[r2SCAN] Zr2ReRh (space group P4/mmm), on the lattice of Zr2FeRh: density of electronic states g(E) within roughly 0.2 eV on either side of the Fermi level = 0.272 states/eV per atom
[LDA] Br₄Cl₂KV (space group #119) (remark: doubtful: the cell and its end members may not have kept one structure): alloy formation enthalpy from the F-43m parent compounds KVCl₆ and KVBr₆ = -18.83 meV atom⁻¹
[MS0] Li₅PTe (space group #123) (remark: doubtful): hole effective mass (harmonic mean over directions) = 0.613 m₀
[SCAN] Zr2InAl (space group P4/mmm), -0.5% biaxial strain in the (100) plane: density of electronic states g(E) within roughly 0.2 eV on either side of the Fermi level = 0.610 states/eV per atom, mean carrier speed at the Fermi energy = 4.368 10⁵ m/s, elastic strain energy = 0.945 meV atom⁻¹, direction-averaged in-plane stress σ_ip (positive for tension) = -1.073 GPa
[r2SCAN] intermetallic TiV₄W (space group #216), +2% biaxial strain in the (001) plane, other dimensions held: frequency of the lowest Γ-point optical mode (negative values denote imaginary frequencies) = 106.2 cm⁻¹
[PET-OMAD-S (machine-learned potential)] Sr2IrH5 (space group I4mm), +1.2% uniaxial strain along [001]: average volume per atom = 13 A^3/atom
[PBEsol] BSi2P (space group I-42d): frequency of the lowest Γ-point optical mode (negative values denote imaginary frequencies) = 195.2 cm⁻¹
[PBEsol] 2H delafossite AlCuO₂: average volume per atom = 10 A^3/atom; vs experiment: volume 9.99 Å³/atom (diffraction)
[PBEsol] Ta3ZrW2 (space group P4/mmm), on the lattice of Ta3NbW2: density of electronic states g(E) within roughly 0.2 eV on either side of the Fermi level = 0.939 states/eV per atom
[r2SCAN] HfTeH2 (space group R3m): calculated minimum direct band gap = 1.037 eV
[HSEsol] intermetallic LaScPt₂Zn (space group #119), +3% biaxial strain in the (001) plane, other dimensions held: density of electronic states g(E) within roughly 0.2 eV on either side of the Fermi level = 0.545 states/eV per atom, elastic strain energy = 25.12 meV atom⁻¹, direction-averaged in-plane stress σ_ip (positive for tension) = 6.087 GPa
[LDA] Al₃AsBi₃Ga (space group #156): average volume per atom = 29 A^3/atom
[r2SCAN] BaFNaS (space group #129): formation energy from the elements = -2.6 eV atom⁻¹
[HSE06] potassium sodium copper arsenide KNaCuAs (space group #40): highest Γ-point phonon frequency of the simulation cell = 278.1 cm⁻¹, alloy formation enthalpy from the Cmcm parent compounds Na₂CuAs and K₂CuAs = 34.85 meV atom⁻¹
[r2SCAN] VFe (space group Pm-3m) (remark: doubtful): density of electronic states g(E) within roughly 0.4 eV on either side of the Fermi level = 0.931 states/eV per atom, spin polarization around the Fermi energy = 23.80 %, highest Γ-point phonon frequency of the simulation cell = 303.3 cm⁻¹, maximum atom-resolved spin moment = 2.465 μB; vs experiment: ordered moment 1.14 μB (CsCl type, ordered, for Fe, approximate, derived from sublattice moments of 80% ordered sample)
[M06-SX] PSi (space group #160), +2% uniaxial strain along [1-100]: calculated E_g = 0.6 eV; vs experiment: unstrained PSi (Cmc21): band gap 1.71 eV